Formula, Symmetry, Method, Remark, Highest optical phonon frequency at Γ [cm^-1], measured
Mn4Sr3BaO12, "R-3m, rhombohedral", r²SCAN+U, without LO-TO splitting, 763, -
Zr3SeS5, Pnma, r²SCAN+rVV10, without LO-TO splitting, 405, -
Pa2CuAgN4, "P-6m2, hexagonal", hybrid DFT (HSE06), without LO-TO splitting, 713, -
Fe4B6O13, I-42m, r²SCAN+U, without LO-TO splitting, 1085, -
AlCd2NaTe4, "Pmn21, orthorhombic", r²SCAN+rVV10, without LO-TO splitting, 323, -
Ti2PoO6, "P-1, triclinic", hybrid DFT (HSE06), without LO-TO splitting, 828, -
aluminum(III) oxide (Al2O3), "Pnnm, orthorhombic", DFT (r2SCAN), without LO-TO splitting, 968, "Al2O3 (corundum, R-3c): highest zone-centre phonon = 751 cm⁻¹ (ceramic, Raman backscattering)"
27R-SiC, R3m, DFT (r2SCAN), without LO-TO splitting, 963, "SiC (3C (zinc blende), F-43m): highest zone-centre phonon = 797.5 cm⁻¹ (292 K, FTIR reflectance)"
Hf3RbCs2Ge3SbO16, "Cm, monoclinic", r²SCANh, without LO-TO splitting, 884, -
La3Ga5O12, Ia-3d, r²SCANh, without LO-TO splitting, 713, -
sodium rhenate(VII) (NaReO4), "Cmcm, orthorhombic", r²SCANh, without LO-TO splitting, 1037, -
B2P2O7F2, "R-3, rhombohedral", DFT (r2SCAN), without LO-TO splitting, 1220, -
Rb3ReO5, P3121, r²SCAN0, without LO-TO splitting, 932, -
WBaO3F2, "P21, monoclinic", DFT (r2SCAN), without LO-TO splitting, 965, -
VCaO3, "P21/c, monoclinic", r²SCAN+U, without LO-TO splitting, 743, -
Gd3Al5O12, Ia-3d, DFT (r2SCAN), without LO-TO splitting, 850, -